Calculated properties

compound, space group, system, theory, remark, result, measured
O1-NiO₂, P-3m1, -, r2SCAN+D3(BJ), -, me* 0.84 m_0, -
PbTa₂O₆, P4/mmm, -, optB88-vdW, -, V/N 14.1 Å^3/atom, -
scheelite GdNbO₄, -, -, v2-sregTM, -, largest single-site spin moment (m_max) 6.792 Bohr magnetons, -
C₈H₆N₂O₂Se₄, P-1, -, RS-DDH, -, calculated electronic band gap 1.54 eV, -
Ca2Cu3Ga, R-3m, -, SevenNet-l3i5 (machine-learned potential), -, bulk modulus B 62 GPa, -
Bi₃Se₄, R-3m, "uniaxially strained by +2% along [0001], zero transverse strain", TM, -, calculated electronic band gap 0.00 eV, -
BaGa₄O₇, Pmn2₁, -, DD-r2SCANH, -, calculated electronic band gap 6.12 eV, -
MnCo₂Ni₅, Cmmm, -, LDA (VWN), -, net magnetization 1.08 μ_B/atom, -
inverse Heusler Fe₂CoSi, -, "(001) biaxial strain, ε∥ = +3%, ε⊥ = 0", HSE06, "doubtful: the run may have ended in a false, metastable or unconverged electronic or spin state", net magnetization 1.67 μ_B/atom, "unstrained Fe2CoSi (inverse Heusler Xa (Hg2CuTi type), F-43m): saturation moment per atom = 1.248 μB"
Cu8In2Sb, C2/m, -, PBEsol, -, V/N 14.6 Å^3/atom, -
SiN2, Pa-3, "+2.4% biaxial strain in the (001) plane, other dimensions held", PBEsol, -, me* 0.60 m_0, -
Sb3Ga3N5As, P3m1, -0.5% biaxial strain in the (0001) plane, r2SCAN+D3(BJ), -, electronic DOS in a window of about ±0.4 eV centered on the Fermi energy 0.206 states/eV per atom; ΔE vs. the undeformed cell 0.894 meV per atom; average in-plane stress (tensile positive) -1.395 GPa, -
La₂Mo₂Al₂C, C2/m, -, MS0, doubtful: it includes the strain energy of another functional's geometry, formation energy -0.20 eV per atom, -
MgScIr₄, F-43m, uniaxial strain ∥ [111]: -1%, r2SCAN, -, V/N 16.4 Å^3/atom, -
W₂Fe₃Sb, P6₃/mmc, -, PBEsol, -, net magnetization 0.68 μ_B/atom, -
Hf2Ga3Si, Fddd, -, SevenNet-0 (machine-learned potential), -, bulk modulus B 107 GPa, -
CaCuFeGe₂, I-4m2, ε_biax = +2.4% in the (001) plane, HSE06, not the ground state, calculated electronic band gap 0.00 eV, -
ordered Cd₀.₂₅Zn₀.₇₅S₀.₅Se₀.₅, Pmm2, -, LDA, -, me* 0.12 m_0, -
Fe₃Co₂, P-3m1, ε_biax = -4.5% in the (0001) plane, PBEsol, -, electronic DOS in a window of about ±0.2 eV centered on the Fermi energy 0.717 states/eV per atom; spin polarisation in the vicinity of the Fermi level -36.15 %; largest single-site spin moment (m_max) 2.689 Bohr magnetons; average in-plane stress (tensile positive) -15.69 GPa, -
TiRuBr₆, P-31m, -, LDA, -, calculated minimum direct band gap 0.628 eV, -
PtTe₂, P6₃mc, -, rev-vdW-DF2, doubtful: two programs disagree under rev-vdW-DF2, formation energy -0.35 eV per atom, "PtTe2 (P-3m1): formation enthalpy = -81 kJ/mol (powder, 298.15 K, calorimetry)"
Rb2GeBr2I2, I4/mmm, -, HSE06, -, V/N 40.5 Å^3/atom, -
TiTa₅Al₂, P-4m2, at the lattice parameters of TiMo₅Al₂, PBEsol, -, calculated electronic band gap 0.00 eV, -
Ti₃Re₈Al, P3m1, ε_biax = -1.5% in the (0001) plane, PET-OMat-S (machine-learned potential), -, V/N 16.1 Å^3/atom, -